First-principles data

AuAg₃, film, in (0001) orientation,, about 10 Å thick, with In for the outermost Ag / GGA-PBEsol / work function 4.19 eV
Heusler Co₂MnGa (110), 8.0 Å film / GGA-PBEsol / work function 4.76 eV
PtNiAl2 (Pmn21), (100) surface, 8.3 Å film / GGA-PBEsol / work function 4.83 eV
1T-TiSe2 (P-3m1), sheet, 4 layers / LDA (remark: doubtful) / work function 5.62 eV
Cu2InAl3 (Fmm2), (110) surface, 4.3 Å film / GGA-PBE / work function 4.33 eV
FeNiB₂ (100) (Pmn2₁, No. 31), 9.2 Å film / r²SCAN (remark: doubtful) / work function 5.13 eV
W₂Ga₅, film, in (100) orientation,, about 14 Å thick / GGA-PBEsol / work function 4.67 eV
Ba2N (R-3m), (11-20) surface, 3.9 Å film / r²SCAN / work function 1.69 eV
PtNiCuZn (110) (Pmm2, No. 25), 6.5 Å film / GGA-PBE / work function 4.99 eV
MnCo (11-20) (P-6m2, No. 187), 7.3 Å film / GGA-PBEsol (remark: doubtful) / work function 4.53 eV
NiAs-type PtSb (11-20), 8.5 Å film / GGA-PBE / work function 4.63 eV
NiFe, film, in (101) orientation,, about 8 Å thick, with Ru for the outermost Fe / WC / work function 5.28 eV
Sr₂Ag₂AsPb (11-20) (P-6m2, No. 187), 4.7 Å film / PBE+D3(BJ) / work function 3.60 eV
Ti₂HfCN₂ (110) (I4/mmm, No. 139), 4.4 Å film / GGA-PBE / work function 2.74 eV
ScHf₅ (10-10) (P-62m, No. 189), 4.8 Å film / r²SCAN / work function 3.39 eV
NbSe₂ (P6₃/mmc, No. 194), freestanding sheet, 3 layers / vdW-DF-C09 / work function 5.76 eV; vs measured: NbSe2 (P63/mmc): work function 5.9 eV
C54 TiGe₂ (010) (Fddd, No. 70), 10.7 Å film / rev-vdW-DF2 / work function 4.78 eV
WMo₂ (100) (Fmmm, No. 69), 4.7 Å film / GGA-PBEsol / work function 4.15 eV
wilkmanite (Ni3Se4) (C2/m), (001) surface, 10.5 Å film / PW91 / work function 5.13 eV
rock-salt ZrN (001) (Fm-3m, No. 225), 9.1 Å film / LDA / work function 2.59 eV; vs measured: ZrN (Fm-3m): work function 3.9 eV
TiNbC₂ (11-20) (R-3m, No. 166), 6.2 Å film / GGA-PBEsol / work function 3.98 eV
α-Hf (10-10), 5.5 Å film / revPBE / work function 3.87 eV; vs measured: Hf (P63/mmc): work function 3.65 eV (value at 0 K, vacuum thermionic emission)
Nb₂W₃S₅Se₅ (Cm, No. 8), freestanding sheet, 2 layers / PBE+D3(BJ) (remark: doubtful) / work function 5.36 eV
RuCoNiGe₆ (110) (Imm2, No. 44), 6.6 Å film / rev-vdW-DF2 / work function 4.51 eV